First-principles data

1. tetragonal KH4Cl5 (I41md), start: r²SCAN: G0W0@r2SCAN least direct gap by G0W0 from r2SCAN 9.01 eV, excess of the least direct gap over the band gap by G0W0 from r2SCAN 0.20 eV
2. orthorhombic TiIrGe (Pnma): DFT (r2SCAN) theoretical band gap 0.00 eV; vs expt.: band gap = 0 eV (a metal, no gap)
3. monoclinic NiMn2PN4 (Cm): DFT (r2SCAN) largest atomic moment 3.25 μB, magnetisation 0.00 T
4. Zr4Pd3Sn4 (P-43m): hybrid DFT (HSE06) theoretical band gap 0.00 eV
5. triclinic B4H4S6 (P1): r2SCAN+D4 energy of formation -0.25 eV/atom
6. orthorhombic K2Au2SnS4 (Fddd): DFT (r2SCAN) theoretical band gap 2.34 eV; vs expt.: K2Au2SnS4 (triclinic, P-1): band gap = 2.75 eV
7. orthorhombic lithium tetraselenophosphate (Pmn21): DFT-PBE net moment 0.00 μB/atom
8. RbSbOF4 (P-1): DFT (r2SCAN) volume 18.0 Å³/atom